Calculations on ZnRhIrSi (F-43m) with BEEF-vdW (remark: doubtful: it includes the strain energy of another functional's geometry) yield an enthalpy of formation of -0.5 eV/atom.

Calculations on Co3PdNi2 (P-6m2) with EAM (force field) yield an elastic tensor component C44 of 51.09 GPa, an isotropic Poisson ratio (VRH) of 0.343, a longitudinal sound speed in the polycrystalline material of 5.147 km/s, a transverse elastic wave velocity in the polycrystal of 2.519 km/s and a θD from the mean sound velocity of 369.7 K.

Calculations on a lead-on-tin substitution in Sn2PtTi6 (P-62m) (site fraction 1/6) with r2SCAN meta-GGA yield a density of states N(E) averaged over approximately EF ± 0.4 eV of 0.979 states/eV per atom.

Calculations on a lead-on-magnesium substitution (site 2 of 6) in CuYMg4 (Cmmm) (site fraction 1/32) with r2SCAN meta-GGA yield a density of states N(E) averaged over approximately EF ± 0.4 eV of 0.488 states/eV per atom.

Calculations on a (101) slab of Ag4YLa5 (P4/mmm) (11.0 Å thin film) with r²SCAN+rVV10+SOC yield a calculated electronic band gap of 0.0 eV.

With DFT (PBEsol), we obtain for a strontium-on-lanthanum substitution in NiRu3La2 (R-3m) (site fraction 1/8) a density of states N(E) averaged over approximately EF ± 0.4 eV of 0.967 states/eV per atom.

With r²SCAN+rVV10, we obtain for neutral interstitial sulfur in CoLi2GeS4 (Pc) (32-site supercell, all Δμ = 0 relative to the elemental phases) a defect formation energy of 1.5 eV.

With DFT (PBEsol), we obtain for L12 TiPt3 (Pm-3m) a density of states N(E) averaged over approximately EF ± 0.4 eV of 0.768 states/eV per atom.

Calculations on a (10-11) slab of Ni4MgP2 (R-3m) (9.7 Å thin film) with HSE12 yield a calculated electronic band gap of 0.0 eV.

Calculations on Ir substituting for Pd in Cs2PdSb2 (C2/c) (1 in 6) with r2SCAN meta-GGA yield a total spin magnetic moment of the cell of 1 Bohr magnetons and a largest on-site spin moment of 0.604 Bohr magnetons.

Calculations on a gallium-on-titanium substitution in ordered BaZr0.5Ti0.5O3 (Fm-3m) (site fraction 1/4) with r2SCAN meta-GGA yield a calculated widest DOS gap near the Fermi level EF of 2.832 eV and a calculated energy separation between the highest filled and lowest empty states of 0.000 eV. Experiment gives undoped BaZr0.5Ti0.5O3 (alloy, Pm-3m) a band gap of 3.3 eV (diffuse reflectance).

With r2SCAN meta-GGA, we obtain for a neutral strontium-on-tellurium antisite defect in strontium tellurate (SrTeO4) (C2/c) (periodic cell with 24 atoms) (remark: doubtful: two programs disagree under PBEsol) a calculated widest DOS gap near the Fermi level EF of 1.561 eV.